Experiment gives unstrained Fe2Se3O9 (P63/m) a volume of 14.04 Å³/atom (293 K, diffraction). Calculations on hexagonal Fe2Se3O9 [P63/m] (uniaxial [0001] strain of +1.5%) with PBEsol (remark: not the ground state) yield a V/N of 14.2 Å3/atom.
Calculations on orthorhombic K2Zn3P2Br2 [Ima2] (under +1.5% shear between [001] and [100]) with PBE yield a computed Eg of 2.16 eV.